DFT results

Compound & Symmetry & Case & Functional & Remark & Result & experiment \\
\hline
CuLi & Pm$\bar{3}$m & in the PdLi lattice & DFT-LDA & - & density of states within about 0.2 eV of the Fermi level 0.303 states/eV per atom; mean Fermi velocity 9.050 10⁵ m/s & - \\
bismuth oxyfluoride (BiOF) & P3m1 & - & r2SCAN+D3(BJ) & - & theoretical band gap 2.02 eV & BiOF (P4/nmm): optical gap 3.67 eV (from a Tauc plot for an indirect gap, at an unstated temperature, by diffuse reflectance, on a powder) \\
ordered Mg$_{0.25}$Hg$_{0.375}$Zn$_{0.375}$S & P3m1 & - & DFT (r2SCAN) & - & lattice constant a 3.987 Å; lattice constant c 26.36 Å; density 5.048 g/cm³; mean distance to the nearest neighbour 2.420 Å & - \\
Cs$_2$OsZnC$_6$N$_6$ & Fm$\bar{3}$m & - & MS2 & - & volume 18.7 Å³/atom & - \\
Ta2Se5 & C2/c & - & DFT-LDA & doubtful: it includes the strain energy of another functional's geometry & formation energy -0.49 eV/atom & - \\
ordered Ba$_{0.5}$Sr$_{0.5}$FeO$_3$ & Fm$\bar{3}$m & - & DFT-LDA & - & formation energy -2.34 eV/atom & - \\
Br$_2$Cl$_2$Cs$_2$Pt & Pmm2, #25 & -1% biaxial strain in the (001) plane & hybrid DFT (HSE06) & without LO-TO splitting & highest zone-center phonon frequency 309 cm-1 & - \\
In$_4$NP$_2$As & R3m & - & GFN1-xTB (tight binding) & without LO-TO splitting & highest zone-center phonon frequency 403 cm-1 & - \\
ordered In$_{0.2}$Al$_{0.8}$As$_{0.6}$P$_{0.4}$ & Imm2 & - & DFT (r2SCAN) & - & bulk modulus 78 GPa & - \\
MgCdZnO$_3$ & P$\bar{3}$m1 & - & hybrid DFT (HSE06) & - & theoretical band gap 2.72 eV & - \\
CdZnSnSe4 & I-4 & +2% biaxial strain in the (001) plane, other dimensions held & PBEsol+D3(BJ) & - & theoretical band gap 0.77 eV & - \\
TiVC$_2$ & R$\bar{3}$m & - & DFT (r2SCAN) & - & volume 9.5 Å³/atom & - \\